Simulation summary

(010) orthorhombic Ba3Sb2O surface (space group Pbam, no. 55) | r2SCAN meta-GGA | ionization energy: 1.8 eV
NiPdGe (space group P4/nmm) | r2SCAN meta-GGA | formation energy per atom: -0.4 eV per atom
YCo2B2 (space group I4/mmm) | the RPA on the volume (on r2SCAN's orbitals) | RPA atomic volume: 11.84 A^3/atom [experiment: volume = 11.84 Å³/atom (diffraction)]
orthorhombic La3Ni2Sn3 (space group Cmcm, no. 63) | r2SCAN meta-GGA | net magnetic moment μ: 0.0 μB/atom
(212) tetragonal TaMnIr2 surface (space group P4/mmm, no. 123) | r2SCAN meta-GGA | surface energy: 2.5 J/m2
rhombohedral MgTi2O4 (space group R3m, no. 160), double counting: following, bands: pbesol, kelvin: 600 | PBEsol+DMFT at 600 K, paramagnetic | PM-state E_gap (DMFT): 0.0 eV | mass renormalisation factor within DMFT: 1.91 | γ_DMFT per f.u.: 21.8 mJ/(mol K²) | long-lived local magnetic moment (DMFT): 0.48 Bohr magnetons | instantaneous local moment from dynamical mean-field theory: 1.355 Bohr magnetons
tetragonal MgCoO2 (space group P4/mmm, no. 123) | r2SCAN+U | shear modulus μ: 107 GPa | elastic modulus: 267 GPa
antiperovskite Sr3SbN | AFQMC on cohesion (against r2SCAN+rVV10) | auxiliary-field quantum Monte Carlo correction to the cohesive energy: -0.26 eV per atom
B1 caesium iodide | r2SCAN+rVV10 | net magnetic moment μ: 0.0 μB/atom
(11-20) hexagonal Pt2TlBi surface (space group P-6m2, no. 187) | r2SCAN+rVV10 | vacuum work function: 4.5 eV
cubic ThRu2 (space group Fd-3m, no. 227) | derived from the RPA on the volume (on r2SCAN's orbitals) | volumetric thorium density ρ_Th (RPA): 6.82 g/cm3
monoclinic ordered Sc0.25Al0.75N (space group Cm, no. 8) | evGW0 | calculated band gap: 5.6 eV
pyrite-type PtBi2 (space group Pa-3) | r2SCAN meta-GGA | cell volume per atom: 26 A^3/atom [experiment: volume = 25.09 Å³/atom (diffraction)]
NiP4 (space group P21/c) | r2SCAN meta-GGA | bulk modulus B0: 99 GPa
nickeline (NiAs) (space group P63/mmc) | r2SCAN meta-GGA | formation energy per atom: -0.3 eV per atom [experiment: formation enthalpy = -72 kJ/mol (hexagonal, 298 K)]
tetragonal Rb2AlH5 (space group P4/mmm, no. 123) | r2SCAN meta-GGA | shear modulus μ: 16 GPa | elastic modulus: 37 GPa